DFT results

Formula  Space group  Case  Method  Remark  Result  experiment
VTe2 (vanadium(IV) telluride)  #187  spins ferromagnetic  optPBE-vdW  -  electronic DOS in a window of about ±0.2 eV centered on the Fermi energy 0.207 states/eV per atom; spin polarization near the Fermi level -24.53 %; largest single-site spin moment (m_max) 1.035 Bohr magnetons  -
Lu3NiGa2Ge3  #189  -  GGA-PBEsol  -  electronic DOS in a window of about ±0.2 eV centered on the Fermi energy 0.475 states/eV per atom  -
Ta2Sn3S10  #164  -  rev-vdW-DF2  -  formation energy from the elements -0.73 eV per atom  -
moissanite-6H (carborundum)  -  +5.4% shear strain between [11-20] and [1-100]  DFT-LDA  doubtful: the result may have an error that comes from the set-up or the analysis  electron band mass 0.41 mₑ  unstrained SiC (6H, P63mc): electron mass = 0.61 m_e
chalcopyrite AIS  -  +2.25% biaxial strain in the (001) plane, other dimensions held  MGGAC  -  computed energy gap 1.26 eV  unstrained AgInS2 (chalcopyrite, I-42d): band gap = 1.91 eV (300 K, direct, photoconductivity)
KLaHfTiO6  #216  -  HSE  -  computed direct gap Eg,dir 3.924 eV  -
TiFePtNi  #99  on the lattice of MnFePtNi  rSCAN  -  magnetic moment per atom 0.68 Bohr magnetons per atom  -
Cr5B3  I4/mcm  -  r²SCAN  -  volume 9.0 Å^3/atom  volume = 9.18 Å³/atom (diffraction)
Pb7Se3Te4  #160  -  MACE-MPA-0 (machine-learned potential)  -  lowest zone-center optical phonon frequency (negative if imaginary) 19.78 cm-1  -
FeMn2Te4  #12  -  GGA-PBEsol  -  volume 20.8 Å^3/atom  -
LaRh3B  Pm-3m  -  WC  -  volume 15.2 Å^3/atom  volume = 15.42 Å³/atom (diffraction)
BaLaFeTaO6  #82  -2.4% uniaxial strain along [100], other dimensions held  PBEsol+DMFT  -  max. long-lived d moment (PM state) 3.799 Bohr magnetons; maximum equal-time d-shell moment 3.830 Bohr magnetons  -
Hg3SnTe3S  Cm  -  r²SCAN  -  volume 28.5 Å^3/atom  -
BaSrCuP2  Cmc21  +2% biaxial strain in the (001) plane, other dimensions held  HSE  -  electronic DOS in a window of about ±0.2 eV centered on the Fermi energy 0.393 states/eV per atom  -
CrInF6  R-3  -  r²SCAN  -  magnetic moment per atom 0.38 Bohr magnetons per atom  -
Mo3Al2  #127  at 10 GPa  r²SCAN  -  cell length a 6.646 Å; c lattice constant 3.291 Å; mass per unit volume 7.810 g/cm^3; nearest-neighbor distance averaged over all atoms 2.493 Å; average distance from the Mo site to its first coordination shell 2.751 Å  -
InAlO3  R3c  -  rev-vdW-DF2  -  orientationally averaged effective hole mass (harmonic average) 2.687 mₑ  -
NiW  #221  -  SCAN+rVV10  -  computed energy gap 0.00 eV  -
Cs3H2F  #69  -  GGA-PBEsol  -  volume 28.7 Å^3/atom  -
CrN (chromium mononitride)  #186  -  TPSS  -  electronic DOS in a window of about ±0.4 eV centered on the Fermi energy 0.623 states/eV per atom  -
Co3Al2  #123  +0.5% biaxial strain in the (001) plane  PBEsol+DMFT  -  max. long-lived d moment (PM state) 1.519 Bohr magnetons; maximum equal-time d-shell moment 1.841 Bohr magnetons; mass enhancement factor 2.866  -
MgZn5Te6  P3m1  -  SevenNet-0 (machine-learned potential)  -  B0 42 GPa  -
In6S7  P21/m  -  DFT-LDA  -  computed energy gap 0.22 eV  band gap = 0.64 eV (single crystal, electrical conductivity and Hall coefficient against temperature)
Ga4BP5  I-4m2  -  GFN1-xTB (tight binding)  -  lowest zone-center optical phonon frequency (negative if imaginary) 66.89 cm-1  -
C3H9ClSi  #11  +1% biaxial strain in the (100) plane  rVV10  -  volume 10.8 Å^3/atom  unstrained C3H9ClSi (P21/m): volume = 11.72 Å³/atom (157 K, diffraction)
RuI3 (ruthenium triiodide)  #162  -  r2SCAN+rVV10  -  B0 17 GPa  -
ZnZrF6 (zinc fluorozirconate)  #163  -  GGA-PBEsol  -  formation energy from the elements -3.20 eV per atom  -
TiWPt2Si4  #10  -  LAK  -  electronic DOS in a window of about ±0.2 eV centered on the Fermi energy 0.373 states/eV per atom  -
Sr2MoO5  I4mm  -  GGA-PBEsol  -  formation energy from the elements -2.52 eV per atom  -
φ-AgIn2  #140  -  HISS  -  volume 22.4 Å^3/atom  volume = 22.17 Å³/atom (diffraction)
Ag7Cd  #225  on the lattice of Ag7In  r²SCAN  -  electronic DOS in a window of about ±0.2 eV centered on the Fermi energy 0.285 states/eV per atom; single-crystal elastic constant C12 88.09 GPa  -
C4H2N4S4  #15  at 6 GPa  DD-RSH-CAM  -  computed direct gap Eg,dir 5.073 eV  -